## LaHfTaO6 (Pna21), (100) surface, against: SiC
band alignment (HSE06, as a correction to r2SCAN) results
HSE06 conduction band offset relative to cubic SiC: 2.60 eV
HSE06 valence band offset (hole barrier) from cubic SiC: 0.93 eV
limiting injection barrier from cubic SiC (HSE06): 0.93 eV

## Ta6Nb4O22BrF3 (P1)
r2SCAN+D4 results
net spin moment: 0.00 μ_B/atom

## BiIn3(BO3)4 (R-3c), (01-15) surface
r2SCAN results
surface energy per unit area: 1.06 J m-2

## Ba3ZnO4 (R-3c)
r2SCAN results
total (electronic + ionic) dielectric constant: 23.0

## monoclinic ordered CuGaTe₀.₅S₁.₅ (#5), Zn incorporated on the Cu sublattice
r2SCAN, against HSE06's band edges results
acceptor level above the VBM: 1.77 eV

## hexagonal NiPtSn (#194)
r2SCAN results
net spin moment: 0.00 μ_B/atom

## Ni (Pm-3n)
r2SCAN results
V/N: 10.8 Å^3/atom
measured: Ni (Fm-3m): volume 10.94 Å³/atom (diffraction)

## cubic Ir₂HfIn (110) (#225)
PBEsol results
surface energy per unit area: 1.39 J m-2